Simulation summary

| formula | space group | case | theory | result | measured |
|---|---|---|---|---|---|
| TiV2NbO8 | Immm | applied [100]–[001] shear of +1.5% | SevenNet-0 (machine-learned potential) | elastic strain energy 0.520 meV per atom; shearing stress (τ) 1.007 GPa | - |
| ZnCu2 | I4/mmm | +2% biaxial strain in the (001) plane, other dimensions held | PET-MAD-S 1.6 (machine-learned potential) | lowest q = 0 optical phonon frequency ν_opt (minus sign if imaginary) 174.1 cm^-1 | - |
| B2 TiRu | Pm-3m | +1.6% biaxial strain in the (110) plane, other dimensions held | DFT-PBE | computed E_gap 0.0 eV | unstrained TiRu (B2, Pm-3m): band gap 0 eV (a metal, no gap) |
| geikielite (MgTiO3) | - | - | rigid-ion Morse (force field) | mean atomic volume 11 Å^3/atom | volume 10.25 Å³/atom (diffraction) |